First-principles data

B3LYP predicts that Ge4SSe3 [Pm] has a calculated smallest direct gap of 2.031 eV.
HSE gives LuAlSi2O7 [C2/c] a calculated smallest direct gap of 6.402 eV.
PW91 gives TiWO5 [I4mm] a calculated smallest direct gap of 0.719 eV.
HSEsol predicts that zinc blende BP [F-43m] has a calculated smallest direct gap of 4.343 eV. Experimentally, BP (F-43m) has a smallest direct gap of 4.25 eV (film, photo- and electroreflectance).
r²SCAN gives α-BeCl2 [Ibam] a calculated smallest direct gap of 7.412 eV.
PBE0@PBE predicts that K2Zn3P2I2 [Ima2] has a calculated smallest direct gap of 3.966 eV.
HSE06@PBE predicts that ordered Mg0.5Zn0.5Te [P-4m2] (ε_biax = +1% in the (001) plane) has a calculated smallest direct gap of 2.345 eV.
WC predicts that ordered Ba0.5Sr0.5TiO3 [Amm2] (ε_biax = -1.2% in the (001) plane) has a calculated smallest direct gap of 2.303 eV. When Ba0.5Sr0.5TiO3 (alloy, Pm-3m) is measured, the smallest direct gap is 3.96 eV (film, optical transmittance).